Simulation summary

orthorhombic YHf2N3 in #71, neutral Hf-on-Y antisite defect, supercell size: 30 atoms, reference: pure elements | r2SCAN+rVV10+SOC (remark: doubtful: it includes the strain energy of another functional's geometry) | formation energy: 0.39 eV
triclinic Rb9BaCu2Sb4 in #1, middle pair | LDA | calculated max. energy gap near E_F: 0.404 eV | calculated occupied-unoccupied gap: 0.000 eV
orthorhombic Al6As5Sb in #25, neutral Al-on-Sb antisite defect, periodic cell with 72 atoms | TM (remark: doubtful: the moment doesn't fit the electron count, so bands are partly filled on this k-mesh) | cell spin magnetic moment: 1 μB | largest single-site spin moment (m_max): 0.079 μB
hexagonal AuCu5 in #189, neutral Cu-site vacancy (next to 2 Au and 10 Cu), supercell of 36 atoms, under copper-rich conditions | r2SCAN (remark: doubtful) | formation energy: 0.85 eV
AlSnO3 in P-31m, (10-11) surface, 10.8 Å film | PBEsol | surface formation energy: 1.44 J m⁻²
Sn2Ge3C in P3m1, B substituting for C, 1 in 4 | LAK | density of states within about 0.4 eV of the Fermi energy: 0.107 states/eV per atom
GaAl3N2As2 in Pm, Zn substituting for Al (site 1 of 3), 1 in 12 | r2SCAN+D3(BJ) | ΔE_sub: 1.09 eV
hexagonal Zn3S2Te (10-10) in #186, d_slab = 6.8 Å | HSE06 | calculated lowest direct bandgap: 1.520 eV
monoclinic RhNbO4 in #13 | HISS | CBM effective mass: 0.73 mₑ
monoclinic Hf5C4N in #12, Mo replacing Hf (site 1 of 3), 1 out of 15 | MACE-MPA-0 (machine-learned potential) | ΔE_sub: 2.67 eV
CdHg2Te3 in I-4m2, Ag substituting for Hg, 1 in 10 | r2SCAN | length of lattice vector a: 4.633 Å | lattice parameter c: 19.58 Å | mean dopant–neighbour distance over the 4 closest atoms: 2.768 Å | relative variation of the volume per atom: -1.197 %
monoclinic lanthanum oxyorthosilicate (La2SiO5) in #14 | AM05 | calculated max. energy gap near E_F: 4.619 eV | calculated occupied-unoccupied gap: 4.619 eV; vs expt.: optical gap = 4.94 eV (undoped, indirect Tauc plot, diffuse reflectance)
hexagonal dipotassium ditelluride (KTe) in #194, Sb replacing Te, 1 out of 16 | r2SCAN | cell spin magnetic moment: 1 μB | largest single-site spin moment (m_max): 0.340 μB
tetragonal BaSrMg2Si2 in #99, neutral Si-site vacancy (site 1 of 2), periodic cell with 24 atoms | AM05 | density of states within about 0.4 eV of the Fermi energy: 0.409 states/eV per atom
Pt4S3Se3Te2 in P1, Sb substituting for Te (site 1 of 2), 1 in 4 | vdW-DF | density of states within about 0.4 eV of the Fermi energy: 0.331 states/eV per atom
stannite Cu2CdGeTe4 | r2SCAN50 | calculated max. energy gap near E_F: 3.083 eV | calculated occupied-unoccupied gap: 3.083 eV
rhombohedral Sc4Ir3 (0001) in #166, d_slab = 7.3 Å | HSE12s | electron work function: 2.85 eV
tetragonal FeIr4ZnGa2 in #123, Sn replacing Ga (site 1 of 2), 1 out of 8 | r2SCAN | cell spin magnetic moment: 18.12 μB | largest single-site spin moment (m_max): 3.457 μB
tetragonal Ti2Mo in #139, Zr replacing Ti, 1 out of 18 | MACE-MPA-0 (machine-learned potential) | ΔE_sub: 0.17 eV
tetragonal Hf4CuZn3 (110) in #123, d_slab = 11.4 Å | HSE06 | electron work function: 4.32 eV
BaCo2B2 in I4/mmm, (100) surface, 12.6 Å film | r2SCAN | density of states within about 0.2 eV of the Fermi energy: 0.528 states/eV per atom
hexagonal PbZnSe2 in #186, Ga replacing Pb, 1 out of 8 | BEEF-vdW | cell spin magnetic moment: 0.995 μB | largest single-site spin moment (m_max): 0.250 μB
Ruddlesden-Popper Ba2SnO4 in I4/mmm, Ge substituting for O (next to 1 Sn), 1 in 20 | PBEsol | ΔE_sub: 7.37 eV
cubic Co20Al3B6 in #225 | OFR2 | density of states within about 0.4 eV of the Fermi energy: 0.956 states/eV per atom | spin polarisation in the vicinity of the Fermi level: -42.90 % | largest single-site spin moment (m_max): 1.181 μB; vs expt.: ordered moment = 0.6 μB (for Co, thermomagnetic measurement)
BaAg3In, (100) surface slab, ca. 8 Å thick | LDA | density of states within about 0.2 eV of the Fermi energy: 0.593 states/eV per atom
monoclinic Y5ZrN6 in #12 | r2SCAN+SOC | density of states within about 0.4 eV of the Fermi energy: 0.125 states/eV per atom
monoclinic calcium tungsten oxide (CaWO4) in #15, Lu replacing Ca, 1 out of 4 | PBEsol+SOC | cell spin magnetic moment: 0.961 μB | maximum on-site orbital magnetic moment (absolute value): 0.005 μB
tetragonal TiCu2Ge in #123 | HSE06 | formation energy: -0.27 eV/atom
tetragonal Ti2Ni2CuAl5 (100) in #127, d_slab = 4.3 Å | HSE12 | electron work function: 4.20 eV
Hf3Ta2C5 in C2/m, neutral Hf vacancy (site 1 of 2), 30-atom cell | PBEsol | density of states within about 0.4 eV of the Fermi energy: 0.194 states/eV per atom
monoclinic In4GaAs3Sb2 in #8 | PET-OMAD-S+D3(BJ) (machine-learned potential) (remark: without LO-TO splitting) | highest optical phonon frequency at Γ: 247 cm⁻¹
rhombohedral FeCo2Ni (11-20) in #160, d_slab = 4.9 Å | BLYP (remark: doubtful: it includes the strain energy of another functional's geometry) | surface formation energy: 2.03 J m⁻²